Simulation summary

At the HISS+SOC level, Al$_{6}$Ga$_{3}$ZrHf$_{2}$ (Fmmm, no. 69) (at 6 GPa) shows a calculated band gap of 0.00 eV.
At the DFT-LDA level, Zr$_{2}$Se (P6$_{3}$/mmc, no. 194) shows a volume of 20.6 Å³ per atom. As measured, Zr2Se (Pnnm) has a volume of 19.98 Å³/atom (diffraction).
According to GGA-PBEsol, SnPbSSe (Cm, no. 8) (remark: doubtful) has a static dielectric constant of 84.1.
According to r²SCAN+rVV10, Sn$_{4}$NiPd (P4/mmm, no. 123) (at 2 GPa) has a density of states within about 0.2 eV of the Fermi level of 0.380 states/eV per atom.
At the GGA-PBEsol level, CdLiKS$_{2}$ (P3m1, no. 156) shows an elastic constant C13 of 21.02 GPa, an elastic constant C33 of 58.17 GPa, an elastic constant C44 of 21.56 GPa, a Poisson's ratio (Hill average) of 0.261, a longitudinal speed of sound in a polycrystal of 4.431 km/s and a transverse speed of sound in a polycrystal of 2.521 km/s.
At the DFT-LDA level, SnSi$_{3}$ (P-6m2, no. 187) ([0001] axis strained by +1%, remaining dimensions unchanged) shows a density of states within about 0.2 eV of the Fermi level of 0.115 states/eV per atom.
According to PET-OMAD-S (machine-learned potential), CdMgGe$_{2}$P$_{3}$As (P1, no. 1) (+3% [010] uniaxial strain) has an energy relative to the unstrained cell of 3.841 meV/atom and a uniaxial stress, positive in tension of 1.827 GPa.
According to GGA-PBEsol, Mg$_{4}$CdSSe$_{4}$ (I-4m2, no. 119) (remark: without LO-TO splitting) has a highest zone-center phonon frequency of 347 cm⁻¹.
According to mBEEF, FeMnNi (I4mm) (on the lattice of FePdNi) has a density of states within about 0.2 eV of the Fermi level of 0.361 states/eV per atom, a mean Fermi velocity of 5.596 10⁵ m/s, a spin polarisation near the Fermi level of -17.64 % and a largest spin moment on one atom of 3.682 μB.
At the r²SCAN level, Ga$_{2}$In$_{3}$P$_{4}$As (Imm2, no. 44) (-1% (001) biaxial strain) shows a lowest optical phonon at the zone centre (negative if imaginary) of 51.87 cm⁻¹.
According to HSE, AgLaMgP$_{2}$ (Cm, no. 8) has a lattice constant a of 7.400 Å, a lattice constant b of 4.273 Å, a lattice constant c of 6.971 Å, a density of 5.018 g/cm³, a mean distance to the nearest neighbour of 2.675 Å and a mean distance from Ag to its 4 nearest neighbours of 2.630 Å.
At the r²SCAN level, VSr$_{3}$AsO$_{8}$ (R3m, no. 160) shows a lattice constant a of 5.599 Å, a lattice constant c of 20.09 Å, a density of 4.719 g/cm³ and a mean distance to the nearest neighbour of 1.874 Å.